Computed values

Calculations on Lu2S2Te (Immm) with HSE06 yield a calculated lowest direct band-gap energy E_dir of 2.950 eV.

Calculations on F₂N₂Zn (C2/m, no. 12) (at 0.5 GPa) with vdW-DF2 yield a calculated lowest direct band-gap energy E_dir of 4.502 eV.

Calculations on Y2CN2O2 (P-3m1) (+2.25% shear strain between [11-20] and [1-100]) with SCAN+rVV10 yield a calculated lowest direct band-gap energy E_dir of 4.177 eV.

Calculations on TeSe2 (C2) (-1.5% biaxial strain in the (010) plane) with rev-vdW-DF2 (remark: doubtful: two programs disagree under rev-vdW-DF2) yield a calculated lowest direct band-gap energy E_dir of 0.442 eV.

Calculations on GeSi₂ (Imma, no. 74) (at 2 GPa) with TASK yield a calculated lowest direct band-gap energy E_dir of 1.491 eV.

Calculations on ordered Sr₀.₅Ca₀.₅O (R3̄m, no. 166) (-4.5% biaxial strain in the (11-20) plane) with LDA (VWN) yield a calculated lowest direct band-gap energy E_dir of 3.236 eV.

Calculations on Y2LuAlO6 (R-3) with r²SCAN0+SOC yield a calculated lowest direct band-gap energy E_dir of 6.989 eV.

With HSE06, we obtain for BaP₄ (P2₁/c, no. 14) a calculated lowest direct band-gap energy E_dir of 0.989 eV.

Calculations on GaKS₃ (Cmc2₁, no. 36) with PBEsol yield a calculated lowest direct band-gap energy E_dir of 0.919 eV.

As measured, unstrained WS2 (3R, R3m) has a smallest direct gap of 2.06 eV (77 K, A exciton transition energy, exciton binding not added). With r²SCAN+D3(BJ), we obtain for 3R-WS2 (R3m) (+3.6% uniaxial strain along [11-20]) a calculated lowest direct band-gap energy E_dir of 1.748 eV.

With HSE06, we obtain for AlGaMgS₂SeTe (P1, no. 1) (+0.8% biaxial strain in the (001) plane) a calculated lowest direct band-gap energy E_dir of 3.002 eV, a strain energy per atom of 0.460 meV atom⁻¹ and a mean in-plane normal stress in the tension-positive convention of 0.356 GPa.

Calculations on Rb2AuH5 (I4mm) (on the lattice of Cs2AuH5) with HISS yield a calculated lowest direct band-gap energy E_dir of 2.942 eV.

Calculations on Li2PbF6 (P-31m) with mBEEF yield a calculated lowest direct band-gap energy E_dir of 3.825 eV.

Calculations on Pt2Ge2TeS (P21) with PBE0-1/3+SOC yield a calculated lowest direct band-gap energy E_dir of 2.101 eV.

Calculations on AgBaBiSr (F4̄3m, no. 216) with evGW0@r²SCAN yield a calculated lowest direct band-gap energy E_dir of 0.807 eV.

With r²SCAN0, we obtain for AsRbZn (P4/nmm, no. 129) a calculated lowest direct band-gap energy E_dir of 1.557 eV.

Calculations on Cd4ZnS4Te (I-4m2) with AM05+U yield a calculated lowest direct band-gap energy E_dir of 0.548 eV.

With DD-PBE0, we obtain for KNa₂O₄V (I4̄2m, no. 121) (at 7.5 GPa) a calculated lowest direct band-gap energy E_dir of 7.561 eV.

Experimentally, TiO2 (anatase, I41/amd) has a smallest direct gap of 3.98 eV (experiment quoted from earlier work). With HSE06, we obtain for TiO2 (C2/m) a calculated lowest direct band-gap energy E_dir of 4.263 eV.

Measurements on unstrained LiO (P63/mmc) find an optical gap of 3.0 eV (powder, 295 K, UV/Vis diffuse reflectance). With PBEsol, we obtain for Föppl-structure lithium peroxide (-1% biaxial strain in the (11-20) plane) a calculated lowest direct band-gap energy E_dir of 2.258 eV.

Calculations on AuInZr (F4̄3m, no. 216) (on the lattice of TiAuIn) with PBEsol yield a calculated lowest direct band-gap energy E_dir of 0.540 eV.

When ZnSnP2 (I-42d) is measured, the band gap is 1.45 eV (chalcopyrite, 300 K, direct, undoped). With HSE12, we obtain for chalcopyrite-type zinc tin phosphide a calculated lowest direct band-gap energy E_dir of 1.988 eV.

With HSE06+D3(BJ), we obtain for SSe₅Zr₃ (P3m1, no. 156) (at 2 GPa) a calculated lowest direct band-gap energy E_dir of 1.548 eV.

With HSE03, we obtain for Pb₄SSnTe₄ (R3m, no. 160) a calculated lowest direct band-gap energy E_dir of 0.650 eV.